With MACE-MPA-0 (machine-learned potential), we obtain for Al1 Cu1 Ru1 (No. 156) (at 9 GPa) (remark: without LO-TO splitting) a highest optical phonon frequency at Γ of 328 cm^-1.
Calculations on N4 P1 Sc5 (No. 12) with PET-OMAD-S (machine-learned potential) (remark: without LO-TO splitting) yield a highest optical phonon frequency at Γ of 571 cm^-1.
Calculations on Br1 Cl1 Li1 Na1 (No. 160) (+3% biaxial strain in the (0001) plane) with PBE (remark: without LO-TO splitting) yield a highest optical phonon frequency at Γ of 272 cm^-1.
With PET-OMat-S (machine-learned potential), we obtain for δ-tungsten mononitride (No. 187) (-0.5% uniaxial strain along [1-100]) (remark: without LO-TO splitting) a highest optical phonon frequency at Γ of 391 cm^-1.
Calculations on WZ indium(III) phosphide (+2% biaxial strain in the (0001) plane) with rSCAN (remark: without LO-TO splitting) yield a highest optical phonon frequency at Γ of 325 cm^-1. Experimentally, unstrained InP (zinc blende (B3), F-43m) has a highest zone-centre phonon of 306.9 cm⁻¹ (confocal micro-Raman).
With Stillinger-Weber (force field), we obtain for ordered Hg<sub>0.5</sub>Zn<sub>0.5</sub>Se (No. 156) (+2% uniaxial strain along [0001], other dimensions held) (remark: without LO-TO splitting) a highest optical phonon frequency at Γ of 310 cm^-1.
Calculations on an isolated sheet of antimony(III) telluride (Sb<sub>2</sub>Te<sub>3</sub>) (+1% biaxial strain in its plane) with PET-OMAD-S+D3(BJ) (machine-learned potential) (remark: without LO-TO splitting) yield a highest optical phonon frequency at Γ of 180 cm^-1.
Calculations on an isolated sheet of tin(II) sulfide (SnS) (+1.5% biaxial strain in its plane) with LDA (remark: without LO-TO splitting) yield a highest optical phonon frequency at Γ of 303 cm^-1.
Calculations on Ge2SnSiO8 (Immm) with rigid-ion Morse (force field) (remark: without LO-TO splitting) yield a highest optical phonon frequency at Γ of 1001 cm^-1.
With PBE+D3(BJ), we obtain for S1 Se1 Zr1 (No. 156) (on the lattice of SnSSe) (remark: without LO-TO splitting) a highest optical phonon frequency at Γ of 296 cm^-1.
With PBEsol, we obtain for Cd3ZnS4 (P-43m) (-0.5% biaxial strain in the (001) plane) (remark: without LO-TO splitting) a highest optical phonon frequency at Γ of 299 cm^-1.
With PBE+D3(BJ), we obtain for CuPt-type In<sub>0.5</sub>Ga<sub>0.5</sub>P (+3% biaxial strain in the (0001) plane, other dimensions held) (remark: without LO-TO splitting) a highest optical phonon frequency at Γ of 333 cm^-1. Experimentally, unstrained In0.5Ga0.5P (alloy, F-43m) has a highest zone-centre phonon of 372 cm⁻¹ (infrared transmission).
With PET-OMat-S (machine-learned potential), we obtain for L21 TiFe<sub>2</sub>Sn (-2.4% biaxial strain in the (001) plane, other dimensions held) (remark: without LO-TO splitting) a highest optical phonon frequency at Γ of 285 cm^-1.
Calculations on Pb2AlBiO6 (P4/mmm) with LDA (remark: without LO-TO splitting) yield a highest optical phonon frequency at Γ of 787 cm^-1.
With SevenNet-l3i5 (machine-learned potential), we obtain for Al1 Ni2 Se2 (No. 139) (remark: without LO-TO splitting) a highest optical phonon frequency at Γ of 224 cm^-1.
Calculations on 3C-silicon carbide (No. 216) (+3% biaxial strain in the (111) plane, other dimensions held) with PBEsol (remark: without LO-TO splitting) yield a highest optical phonon frequency at Γ of 764 cm^-1. In the lab, unstrained SiC (3C (zinc blende), F-43m) shows a highest zone-centre phonon of 797.5 cm⁻¹ (292 K, FTIR reflectance).